{"compound": "Li2InCl5", "space_group": "I4/m", "method": "HSE06@PBE", "computed E_gap [eV]": 4.06}
{"compound": "Cu₂AlGaO₄", "space_group": "P3̄m1, #164", "method": "rSCAN", "computed E_gap [eV]": 1.62, "experiment": "CuAl0.5Ga0.5O2 (alloy, R-3m): band gap 2.84 eV (optical absorption)"}
{"compound": "CaCu5-type SrCu₅", "system": "ε_biax = +4.5% in the (0001) plane, all other strains zero", "method": "DFT (PBEsol)", "computed E_gap [eV]": 0.00}
{"compound": "PNbC₂", "space_group": "P6₃mc, #186", "method": "PBE+D3(BJ)", "computed E_gap [eV]": 0.00}
{"compound": "Ba₃Sn₂O₇", "space_group": "Fmmm, #69", "system": "lattice fixed to that of Sr₃Sn₂O₇", "method": "PBE0@PBE", "computed E_gap [eV]": 5.03}
{"compound": "CrN", "space_group": "I4/mmm", "system": "-2.4% uniaxial strain along [110]", "method": "LAK", "computed E_gap [eV]": 0.00}
{"compound": "WSSe", "space_group": "P6̄m2, #187", "method": "GW (G₀W₀@PBE)", "remark": "doubtful", "computed E_gap [eV]": 1.33, "experiment": "WSSe (P3m1): optical gap 1.9 eV (film, 1 layer, 0 K, photoluminescence)"}
{"compound": "VMoSSe₃", "space_group": "P3m1, #156", "system": "lattice fixed to that of TaMoSSe₃", "method": "r²SCAN+rVV10", "computed E_gap [eV]": 0.00}